First-principles data

crystal & symmetry & system & experimental value & method & mean atomic volume [Å³ per atom] \\
\hline
karrooite (MgTi$_{2}$O$_{5}$) & Cmcm & -1% biaxial strain in the (100) plane & unstrained MgTi2O5 (Cmcm): volume = 11.37 Å³/atom (diffraction) & DFT (r2SCAN) & 11.2 \\
RuRh$_{2}$CoAl$_{4}$ & P4mm & -0.75% biaxial strain in the (001) plane & - & DFT-PBEsol & 12.6 \\